DFT results

Crystal	Symmetry	Case	Functional	Result	lab value
ordered Hf0.25Ti0.75Si	Pm, no. 6	uniaxial [001] strain of -2.4%	MACE-MPA-0 (machine-learned potential)	volume per atom 15.3 Å³ per atom	-
HfO4Sn	Cmmm, no. 65	-1.5% equibiaxial strain in (001)	PBEsol	largest O–ligand distance in the first coordination shell 2.077 Å; perpendicular strain ε⊥ along the (001) normal 1.047 %	-
zinc-blende CdS	-	-0.75% equibiaxial strain in (110)	Stillinger-Weber (force field)	volume per atom 24.6 Å³ per atom	unstrained CdS (F-43m): volume 24.81 Å³/atom (diffraction)
ordered Cd0.5Zn0.5S0.5Se0.5	Pmc21, no. 26	uniaxial [010] strain of +1.2%	Stillinger-Weber (force field)	volume per atom 23.8 Å³ per atom	-